[r2SCAN+D3(BJ)] rhombohedral BrH6IS2 in #160 (remark: doubtful: it relaxed to a cell whose proportions differ from the given one's by over 8%): volume = 16.6 Å³/atom
[PBE0] tetragonal ordered Sn0.1Ge0.3Si0.6 in #119: computed smallest direct gap = 1.521 eV
[PBEsol] cubic PbRhTa in #216, in the TaRhSn lattice: computed smallest direct gap = 1.586 eV
[SCAN] KTaO3 in Pm-3m, +1.2% shear strain between [001] and [110]: energy relative to the unstrained cell = 0.634 meV/atom, shear stress = 1.320 GPa
[PBEsol] trigonal Cd5HgSe4Te2 in #156, +4.5% strain applied along the [11-20] axis: computed band gap = 0.00 eV
[r2SCAN] tetragonal AlAuPt2 in #123: lowest optical phonon at the zone centre (negative if imaginary) = 91.94 cm⁻¹
[PBEsol] monoclinic ordered Sc0.75Al0.25N in #12: volume = 10.5 Å³/atom
[HSE06] LiCu3 in Pm-3m: volume = 12.2 Å³/atom
[HSE06] AlB2-type B2Zr in #191, +1% biaxial strain in (10-10), no Poisson relaxation: computed band gap = 0.00 eV
[r2SCAN+rVV10] monoclinic Ge3S5Se in #8, +3% biaxial strain in (001), no Poisson relaxation: lowest optical phonon at the zone centre (negative if imaginary) = 76.14 cm⁻¹
[MS-B86bl] Sr2CaAu in Amm2: density of states within about 0.2 eV of the Fermi level = 0.688 states/eV per atom, mean Fermi velocity = 3.752 10⁵ m/s
[r2SCAN] tetragonal ordered YW0.5Mo0.5 in #99: resistivity times mean free path, ρλ (in the basal plane) = 10.85 10⁻¹⁶ Ω m², resistivity times mean free path, ρλ (along c) = 19.97 10⁻¹⁶ Ω m²
[PET-OMat-S (machine-learned potential)] GaIn4As3Sb2 in R3m: lowest optical phonon at the zone centre (negative if imaginary) = 26.13 cm⁻¹
[PBE0] trigonal Hf2N2S in #164: computed band gap = 2.45 eV
[r2SCAN] orthorhombic GaPd4 in #65: computed band gap = 0.00 eV
[LDA] hexagonal Hf3S8W in #187: formation energy = -1.32 eV/atom
[HSE06] tetragonal Al2AuYZn in #107: computed band gap = 0.00 eV
[rVV10] monoclinic AgAsBa4 in #10 (remark: without LO-TO splitting): highest zone-center phonon = 126 cm-1
[LDA] orthorhombic Al2BN2P in #44 (remark: doubtful: it includes the strain energy of another functional's geometry): formation energy = -1.02 eV/atom
[PBE0+SOC] triclinic BiBr3CdCl3Rb in #1: computed band gap = 4.14 eV
[LAK] trigonal Cd2Pb2SSe3 in #156: hole mass (harmonic mean over directions) = 0.839 m_e
[PBEsol] Pb6Se5 in C2/m: volume = 29.3 Å³/atom
[r2SCAN] rhombohedral B2BaHfO6 in #148: lattice constant a = 5.163 Å, lattice constant c = 16.91 Å, density = 5.529 g/cm³, mean distance to the nearest neighbour = 1.584 Å
[PET-OMAD-S (machine-learned potential)] zircon-type BiO4V, +1.5% strain applied along the [001] axis: mean lattice thermal conductivity at 300 K = 1.789 W/(m K), lattice thermal conductivity across the c axis at 300 K = 1.383 W/(m K), lattice thermal conductivity along the c axis at 300 K = 2.603 W/(m K), mean lattice thermal conductivity at 300 K with a single isotope of each element = 1.790 W/(m K) [measured: unstrained BiO4V (C2/c): thermal conductivity = 1.74 W/(m K) (polycrystal, 96% dense, 295 K, laser flash diffusivity with DSC heat capacity)]